Simulation summary

- Zr2Ti4CrN7 (space group I4/mmm, no. 139): r2SCAN (remark: not the ground state) bulk modulus 255 GPa
- SrNiH6 (space group R-3m, no. 166): MACE-MPA-0+D3(BJ) (machine-learned potential) bulk modulus 46 GPa
- TaS2H (space group R3m, no. 160): MACE-MPA-0+D3(BJ) (machine-learned potential) bulk modulus 53 GPa
- NiC2N2Se2 (space group C2/m, no. 12): rev-vdW-DF2 bulk modulus 26 GPa
- IrNiSn4 (space group P4/mmm, no. 123): PBEsol bulk modulus 111 GPa
- IrPt2AgO6 (space group R3, no. 146): SevenNet-0 (machine-learned potential) bulk modulus 125 GPa
- TiCoAl (space group P-62m, no. 189): PET-OMat-S (machine-learned potential) bulk modulus 144 GPa
- Mg2SeI2 (space group P-3m1, no. 164): r²SCAN+D3(BJ) bulk modulus 26 GPa
- TiCoRhAl (space group I-4m2, no. 119): PBEsol bulk modulus 197 GPa
- Mg2Pd3Zn4 (space group C2/m, no. 12): PBEsol bulk modulus 115 GPa
- ordered Cs0.5Rb0.5Ag3Te0.5S1.5 (space group Cm, no. 8): PBEsol bulk modulus 13 GPa
- Ti2CO (space group P4/mmm): MACE-MPA-0 (machine-learned potential) bulk modulus 275 GPa
- PbGeO3 (space group Pm-3m): r2SCAN bulk modulus 193 GPa [experiment: bulk modulus 196 GPa (powder, Birch-Murnaghan fit to diamond-anvil-cell P-V data)]
- ZrNbTaAu2 (space group Cmcm): PBEsol bulk modulus 178 GPa
- NaAg2InCl6 (space group R3, no. 146): PBEsol bulk modulus 34 GPa
- Hg2ZnS3 (space group Cmc21, no. 36): Stillinger-Weber (force field) bulk modulus 70 GPa